Formula  Symmetry  Theory  Result  measured
PNO  P3_2, #145  r²SCAN+D3(BJ)  mean clamped-ion dielectric constant 3.268; directionally averaged long-wavelength refractive index 1.808; birefringence (n_e − n_o) 0.030  -
CsCl-type LaZn  -  mBEEF  volume 26 Å³/atom  volume = 26.37 Å³/atom (diffraction)